Computed values

ScTaAl2 (space group Pmn21), -1% biaxial strain in the (001) plane
functional: PBE
theoretical band-gap energy: 0.00 eV

MgMnF4 (space group Cmmm), +1% uniaxial strain along [010]
functional: HSE06
magnetic moment per atom: 0.83 Bohr magnetons per atom

Ir2ZnSi2 (space group P-3m1, no. 164)
functional: PET-MAD-S 1.6 (machine-learned potential)
minimum optical phonon frequency ω_min at the Γ point (imaginary modes negative): 112.4 cm-1

MnFe2Pd3 (space group P2/m, no. 10)
functional: PBE
magnetic moment per atom: 1.79 Bohr magnetons per atom

SnSSe (space group P3m1, no. 156), -1.6% equibiaxial strain in (0001)
functional: PBE+D3(BJ)
lattice strain Δd/d_0 of the (0001) planes: 1.266 %

BeMnN2 (space group P63/mmc, no. 194)
functional: MACE-MPA-0 (machine-learned potential)
formation energy per atom: -0.28 eV atom⁻¹

KLaTi2O6 (space group P4/mmm, no. 123), -2.4% equibiaxial strain in (001)
functional: PET-OMat-S+D3(BJ) (machine-learned potential)
volume: 11.6 A^3/atom

rock-salt barium sulphide (space group Fm-3m, no. 225), -1% [001] uniaxial strain
functional: PBE
volume: 33.4 A^3/atom
lab value: unstrained BaS (Fm-3m): volume 32.58 Å³/atom (diffraction)

ordered In0.5GaAl0.5Se3 (space group Cm, no. 8)
functional: PBE
crystallographic density D_x: 4.815 g/cm³
⟨d_NN⟩: 2.477 Å
unit cell dimension a: 18.68 Å
lattice constant b: 3.826 Å
unit-cell parameter c: 7.410 Å
β (conventional cell): 100.5 °

W2S3Se (space group P3m1)
functional: GLLB-SC
theoretical band-gap energy: 1.29 eV

Na6LiAgS4 (space group C2/m, no. 12)
functional: PET-MAD-S 1.6 (machine-learned potential)
volume: 22.9 A^3/atom

ordered Mg0.25Cd0.25Zn0.5S (space group P3m1, no. 156), -1.5% [11-20] uniaxial strain
functional: SevenNet-l3i5 (machine-learned potential)
volume: 22.3 A^3/atom